{"formula": "BaNdCo2O5", "sg": "Pmmm", "xc": "r2SCAN", "V/N [Å3/atom]": 13, "experimental value": "volume = 13.04 Å³/atom (diffraction)"}
{"formula": "(001)-oriented Rb2GeS3 surface", "sg": "C2/m, monoclinic", "xc": "r2SCAN", "E_surf [J m-2]": 0.2}
{"formula": "ordered BeGe0.5Si0.5N2", "sg": "I-4, tetragonal", "xc": "HSE06", "calculated minimum direct band gap [eV]": 4.83}
{"formula": "Mn2TiS6", "sg": "P-3m1, trigonal", "xc": "HSE06", "calculated band gap [eV]": 0.5}
{"formula": "Co4Ga3Ge", "sg": "Im-3m", "xc": "r2SCAN", "area-averaged γ of the equilibrium crystal shape (ECS) [J m-2]": 1.35, "flatness of the equilibrium crystal shape": 1, "elongation of the equilibrium crystal shape": 1, "nanoparticle formation energy (size 5 nm) [eV atom⁻¹]": 0.008}
{"formula": "Ag16HgCd7Si8S32", "sg": "Cm", "xc": "HSEsol", "calculated Eg^SOC [eV]": 2.09, "volumetric mass density [g/cc]": 4.76, "decomposition energy (negative if stable) [meV/atom]": 0}
{"formula": "LuMoO3", "sg": "Pnma, orthorhombic", "xc": "r²SCAN+U", "formation energy per atom [eV atom⁻¹]": -2.9}
{"formula": "(001)-oriented Fe2NiB surface", "sg": "Pnma, orthorhombic", "xc": "r2SCAN", "E_surf [J m-2]": 2.5}